[LDA] Sc4Al3N7 (C2/m): calculated largest energy gap near the Fermi level = 0.534 eV, calculated occupied-unoccupied gap = 0.534 eV
[r2SCAN+D3(BJ)] Y6TaNbO14 (C2/m): calculated largest energy gap near the Fermi level = 3.492 eV, calculated occupied-unoccupied gap = 3.492 eV
[PBEsol] Rb2NaCuF6 (Fm-3m), Cu-site Ag, 1-in-4 replacement: calculated largest energy gap near the Fermi level = 4.599 eV, calculated occupied-unoccupied gap = 0.451 eV
[HSE03] TaNbO5 (Pm), neutral Ta vacancy, 28-atom cell (remark: doubtful): calculated largest energy gap near the Fermi level = 0.953 eV
[HSE06+D3(BJ)] AuI (Cmcm): calculated largest energy gap near the Fermi level = 2.499 eV, calculated occupied-unoccupied gap = 2.499 eV
[HISS] CsCuBr3 (I4/mmm), neutral missing Cu atom (4-fold site), supercell size: 30 atoms (remark: doubtful: the moment doesn't fit the electron count, so bands are partly filled on this k-mesh): calculated largest energy gap near the Fermi level = 2.331 eV, calculated occupied-unoccupied gap = 0.000 eV, net μ_spin per cell = 3.5 μB, largest single-site spin moment (m_max) = 0.507 μB; vs experiment: undoped CsCuBr3 (orthorhombic, face-sharing octahedral dimers, C2221): band gap = 1.8 eV (powder, 300 K, diffuse reflectance UV-Vis)
[HISS] Si (P222_1), neutral interstitial H atom, supercell size: 72 atoms: calculated largest energy gap near the Fermi level = 0.879 eV, calculated occupied-unoccupied gap = 0.879 eV, net μ_spin per cell = 1 μB, largest single-site spin moment (m_max) = 0.177 μB; vs experiment: undoped Si (cubic, Fd-3m): band gap = 1.11 eV
[rev-vdW-DF2] cubic Hf3N4 (I-43d), F substituting for N, 1 in 16: calculated largest energy gap near the Fermi level = 1.284 eV, calculated occupied-unoccupied gap = 0.000 eV; vs experiment: undoped Hf3N4 (I-43d): band gap = 2.05 eV (soft X-ray absorption and emission spectroscopy)
[OFR2] Pb4SSe3 (P-1), S-site Te, 1-in-4 replacement: calculated largest energy gap near the Fermi level = 0.549 eV, calculated occupied-unoccupied gap = 0.549 eV
[HSE06] HfSn2S2Se4, freestanding sheet: calculated largest energy gap near the Fermi level = 1.131 eV, calculated occupied-unoccupied gap = 1.131 eV
[HSE06] wadsleyite (Mg2SiO4) (Imma), Sb substituting for Si, 1 in 4: calculated largest energy gap near the Fermi level = 2.292 eV, calculated occupied-unoccupied gap = 1.300 eV, net μ_spin per cell = 1 μB, largest single-site spin moment (m_max) = 0.213 μB; vs experiment: undoped Mg2SiO4 (forsterite, Pnma): band gap = 8.7 eV (300 K, normal-incidence specular reflectance)
[HSE06] alpha-TeO2, O-site P, 12.5% P substitution: calculated largest energy gap near the Fermi level = 1.085 eV, calculated occupied-unoccupied gap = 0.000 eV; vs experiment: TeO2 (P41212): optical gap = 3.69 eV (from a Tauc plot for an indirect gap, at room temperature, by diffuse reflectance, on a powder)